Simulation summary

the Pb₅Bi₄(201̄) surface (space group C2/m, monoclinic) was studied in r²SCAN+rVV10, where its work function equals 4.05 eV.
Within G0W0 from r²SCAN (with r²SCAN's spin-orbit coupling added), BiSc(BO3)2 (space group R-3) is found to have a computed least direct gap by G0W0 with spin-orbit coupling of 5.49 eV and a computed excess of the least direct gap over the band gap by G0W0 with spin-orbit coupling of 0.27 eV.
Zr2BN (space group Cmcm) was studied in r²SCAN, where its shear modulus equals 130 GPa and its Young's modulus equals 324 GPa.
V₂ReC (space group Cmcm, orthorhombic) was studied in r²SCAN, where its density equals 10.78 g/cm³, its cohesive energy equals 6.55 eV/atom and its states at Fermi level equals 0.627 per eV per atom.
Na4CrO4 (space group P-1) was studied in r²SCAN, where its bulk modulus equals 60 GPa.
LiCr₂B₆ (space group P6/mmm, hexagonal) was studied in r²SCAN, where its largest atomic moment equals 1.88 μB, its magnetisation equals 0.00 T, its size of the spin polarisation at Fermi level equals 0.00 % and its lead of parallel spins over the best other order equals -111 meV per magnetic atom.
Pb₃TiO₅ (space group P2₁/m, monoclinic) was studied in DD-RSH-CAM with spin-orbit coupling, where its computed excess of the least direct gap over the band gap by DD-RSH-CAM equals 0.60 eV.
Sr7Al16GeSi16O64 (space group P1) was studied in r²SCAN, where its density equals 3.04 g/cm³, its energy above competing phases equals 26 meV/atom and its cohesive energy equals 6.37 eV/atom.
Within r²SCAN+rVV10, Ta₄Pd₃Te₁₆ (space group C2/m, monoclinic) is found to have a formation energy of -0.38 eV/atom.
Sr8Fe8O23 (space group I4/mmm) was studied in r²SCAN, where its volume equals 11.6 Å³/atom. As measured, it has a volume of 11.79 Å³/atom (diffraction).
Within r²SCAN+U, rhombohedral LaFeO₃ is found to have a largest atomic moment of 3.92 μB, a magnetisation of 0.00 T and a lead of parallel spins over the best other order of -253 meV per magnetic atom. In experiments on LaFeO3 (Pnma), the ordered moment is 4 μB (for Fe, 290 K, neutron powder diffraction) and the saturation magnetisation is 0.008294 T (weak ferromagnetism of canted antiferromagnet).
Within r²SCAN, In₇OsV₈O₃₂ (space group C2/m, monoclinic) (remark: the magnetic order is undecided) is found to have a net magnetic moment of 0.02 μB/atom.
Within HSE06, K₂ZrGe₂O₇ (space group C2/c, monoclinic) is found to have a formation energy of -2.30 eV/atom.
the TiTaMo(310) surface (space group C2/m, monoclinic) was studied in r²SCAN+rVV10, where its work function equals 4.77 eV.
The He interstitial in α-SrSiO₃ was studied in r²SCAN, where its binding energy of one added He atom equals -0.20 eV, its volume that one added He atom takes up equals 1.8 Å³ and its change of the cell's net moment with one He atom added equals 0.00 μB.
Na₃Ni₂SbO₆ (space group C2/m, monoclinic) was studied in r²SCAN+U, where its net magnetic moment equals 0.00 μB/atom.
Ba₈Sr₈Ca₇ZnMo₈O₄₈ (space group F4̄3m, cubic) was studied in r²SCAN, where its density equals 5.37 g/cm³, its energy above competing phases equals 38 meV/atom and its cohesive energy equals 5.70 eV/atom.
Within r²SCAN, pyrite-type CdSe₂ is found to have a density of 6.03 g/cm³, an energy above competing phases of 44 meV/atom and a cohesive energy of 2.51 eV/atom.
Within r²SCAN+rVV10, NbS₅ (space group Cmcm, orthorhombic) is found to have a barrier to sliding of 4.49 meV/Å² and a barrier to sliding, at the harder gap if there are two of 4.49 meV/Å².
Interstitial H in Rb3InSb2 (space group Ibam) was studied in the study of a defect (r²SCAN+rVV10, against HSE06's band edges), where its defect's formation energy in mid-gap, under the growth that favours it equals 1.19 eV.
the Ta₂Ru(116) surface (space group I4/mmm, tetragonal) was studied in r²SCAN, where its work function equals 4.01 eV.
Within LDA, Ta₂CTe₂ (space group P3̄m1, trigonal) is found to have a formation energy of -0.54 eV/atom.
Sr₃La(CN₂)₂F₅ (space group P1, triclinic) was studied in r²SCAN+rVV10, where its density equals 3.93 g/cm³, its energy above competing phases equals 103 meV/atom and its cohesive energy equals 5.81 eV/atom.
Within HSE06, Bi2CuFeO6 (space group R3) is found to have a formation energy of -1.04 eV/atom.